Computed values

We ran GAM on VCoSiGe [P2₁/m, no. 11] (periodic 2/2 multilayer) and found that its atomic volume is 12.1 A^3/atom.
We ran rigid-ion Morse (force field) on MgZnO₂ [P4/mmm, no. 123] (periodic 1/1 multilayer) and found that its atomic volume is 9.3 A^3/atom.
When Ti₄GeBCP [P6̄m2, no. 187] (periodic 2/2 multilayer) is calculated with r2SCAN, the atomic volume is 13.4 A^3/atom.
We ran PBEsol on Fe6AlCd [P-4m2] (2 + 2 superlattice) and found that its atomic volume is 12.4 A^3/atom.
As measured, La2O3 (Ia-3) has a volume of 18.62 Å³/atom (diffraction). When A-type La₂O₃ is calculated with r2SCAN, the atomic volume is 16.4 A^3/atom.
In the lab, BaCu2O2 (I41/amd) shows a volume of 16.48 Å³/atom (diffraction). We ran PBEsol on BaCu₂O₂ [I4₁/amd, no. 141] and found that its atomic volume is 16.1 A^3/atom.
When B2 PtAl is calculated with HSE06, the atomic volume is 14.4 A^3/atom.
We ran PBEsol on Hf₄Cr₂ZnCd [Pmmm, no. 47] (periodic 1/1 multilayer) and found that its atomic volume is 17.6 A^3/atom.
We ran OFR2 on MgTaPt₂ [P4/mmm, no. 123] and found that its atomic volume is 15.6 A^3/atom.
When CaMnO₂ [Pmmn, no. 59] (periodic 2/2 multilayer) is calculated with rigid-ion Morse (force field), the atomic volume is 12.3 A^3/atom.
We ran PBEsol on Zr₈Rh₂CuAg [Pmmm, no. 47] (periodic 1/1 multilayer) and found that its atomic volume is 19.1 A^3/atom.
Experimentally, VN (Fm-3m) has a volume of 8.79 Å³/atom (diffraction). When cubic VN is calculated with LAK, the atomic volume is 8.9 A^3/atom.
We ran SevenNet-0 (machine-learned potential) on Cr₂Ru₅Rh₅ [Pmma, no. 51] (periodic 2/2 multilayer) (remark: doubtful: it relaxed to a cell whose proportions differ from the given one's by over 8%) and found that its atomic volume is 13.9 A^3/atom.
Experiment gives MoS2 (R3m) a volume of 17.68 Å³/atom (diffraction). We ran r²SCAN+D3(BJ) on 3R-MoS2 [R3m] and found that its atomic volume is 17.8 A^3/atom.
We ran r2SCAN on CuAgCd₁₀ [P4/mmm, no. 123] (periodic 2/2 multilayer) and found that its atomic volume is 20.3 A^3/atom.
We ran PBEsol on La₂CoNi [P6̄m2, no. 187] (periodic 2/2 multilayer) and found that its atomic volume is 21.6 A^3/atom.